DFT results

AlGa₂As₃ (No. 44) by HSE06@PBE -> theoretical band gap 1.62 eV
diamond-cubic Ge (Fd-3m), (111) surface, 13.1 Å film, hydrogen-capped by DFT (PBEsol) -> theoretical band gap 0.33 eV
AlGaO3 (R3c) by DFT (PBEsol) -> theoretical band gap 3.89 eV [expt.: AlGaO3 (alloy, R-3c): band gap 6.45 eV (film, XPS energy-loss onset)]
SnOS (No. 198), (001) slab, 11.5 Å slab by DFT-LDA -> theoretical band gap 0.94 eV
CaCl2 (Fm-3m), (111) surface, 11.5 Å film by HSE06@PBE -> theoretical band gap 6.48 eV [expt.: bulk CaCl2 (Pnnm): band gap 10.5 eV (single crystal, XPS and quantum yield)]
bcc In, (001) slab, 5.6 Å slab by DFT-LDA -> theoretical band gap 0.00 eV [expt.: bulk In (phase not stated): band gap 0 eV (a metal, no gap)]
Y2ScInN4 (C2/m), (010) surface, 5.0 Å film by HSE03 (remark: doubtful: the step to a band edge, which was taken from another method's bands, may not hold here) -> theoretical band gap 0.57 eV
AlGaInAs₃ (No. 8), (010) slab, 8.3 Å slab by HSE06@PBE -> theoretical band gap 1.84 eV
ordered Ti₀.₅Zr₀.₅N (No. 123), (110) slab, 6.6 Å slab by DFT (PBEsol) -> theoretical band gap 0.00 eV
BAl4As3Sb2 (Cm) by HSE06 hybrid DFT (remark: doubtful: the step to a band edge, which was taken from another method's bands, may not hold here) -> theoretical band gap 0.00 eV
HfCl₄ (No. 13) by PBE0@PBE -> theoretical band gap 6.20 eV
TaNbO5 (Pmc21) by optB86b-vdW+U -> theoretical band gap 2.75 eV
chalcopyrite SnBeAs₂ by HSE06+D3(BJ) -> theoretical band gap 1.35 eV
GaTeCl (No. 58), atomically thin sheet, 2-layer slab by HSE06@PBE -> theoretical band gap 2.94 eV
Te8Se (C2), (100) surface, 14.8 Å film by HSE06@PBE -> theoretical band gap 0.90 eV
Ga₂InAlP₃As (No. 6) by PBE0@PBE -> theoretical band gap 2.42 eV